Computed values

- OsOI2 [#71]: optB88-vdW volume 25.6 A^3/atom
- Ba6Se3TeS2 [#12]: DFT (PBEsol) volume 35.1 A^3/atom
- SrBaAgBi [#216]: DFT (PBEsol) volume 33.2 A^3/atom
- SnPb3S3Se [#160]: DFT (r2SCAN) volume 26.8 A^3/atom
- Hf2BSe MAX phase: BLYP volume 17.8 A^3/atom
- Hf2N2S [P-3m1]: PET-MAD-S 1.6 (machine-learned potential) volume 14.2 A^3/atom
- Ca3SSe2 [#71]: r2SCAN-L volume 24.8 A^3/atom
- 2H-tantalum ditelluride: vdW-DF2 volume 31.5 A^3/atom [measured: TaTe2 (C2/m): volume 26.32 Å³/atom (diffraction)]